Formula	Symmetry	Theory	Cell volume per atom [A^3/atom]	measured
Ga$_{3}$Ti$_{8}$N$_{6}$	No. 187	r²SCAN	11.6	-
Y$_{2}$Ru$_{2}$In	No. 127	r²SCAN	21.2	-
TaAg$_{2}$Al$_{5}$	No. 51	r²SCAN	16.1	-
α-PbO$_{2}$	-	r²SCAN	13.7	volume = 13.49 Å³/atom (diffraction)